DFT results

Task: estimate the r2SCAN result for Zn3Se2Te in P3m1.
Answer: lattice constant a 4.117 Å, lattice constant c 10.07 Å, density 5.410 g/cm³ and mean distance to the nearest neighbour 2.481 Å

Task: estimate the r2SCAN result for ordered Hf0.5Zr0.5TiAs in I4mm (under an applied pressure of 5 GPa).
Answer: lattice constant a 3.721 Å, lattice constant c 14.66 Å, density 8.428 g/cm³, mean distance to the nearest neighbour 2.675 Å, shortest distance from Hf to its first shell of neighbours 2.729 Å and longest distance from Hf to its first shell of neighbours 2.800 Å

Q: What does HSE06 give for Sr2CdAsSb in Cmc21?
A: The lattice constant a is 4.588 Å, the lattice constant b is 17.13 Å, the lattice constant c is 8.035 Å, the density is 5.095 g/cm³ and the mean distance to the nearest neighbour is 2.932 Å.

Task: estimate the r2SCAN result for Pd5InSe in P4/mmm.
Answer: lattice constant a 4.047 Å, lattice constant c 7.072 Å, density 10.41 g/cm³ and mean distance to the nearest neighbour 2.634 Å
As measured, it has a = 4.029, c = 6.986 Å (powder diffraction).

Q: What does r2SCAN give for AcTlSe2 in R-3m?
A: The lattice constant a is 4.568 Å, the lattice constant c is 22.98 Å, the density is 7.072 g/cm³ and the mean distance to the nearest neighbour is 3.195 Å.

Q: What does r2SCAN give for Cd2Zn3O5 in Imm2?
A: The lattice constant a is 3.326 Å, the lattice constant b is 16.77 Å, the lattice constant c is 4.803 Å, the density is 6.212 g/cm³ and the mean distance to the nearest neighbour is 2.014 Å.

Task: estimate the r2SCAN result for KLaO2 in P63/mmc.
Answer: lattice constant a 3.706 Å, lattice constant c 12.55 Å, density 4.670 g/cm³ and mean distance to the nearest neighbour 2.563 Å
Experimentally, KLaO2 (α-NaFeO2 type, R-3m) has a density of 4.72 g/cm³ (X-ray density).

Task: estimate the r2SCAN result for ordered Cs0.5Rb0.5KAuSb in Pm.
Answer: lattice constant a 6.572 Å, lattice constant b 6.914 Å, lattice constant c 6.965 Å, density 5.180 g/cm³, mean distance to the nearest neighbour 3.120 Å and β of the conventional cell 108.9 °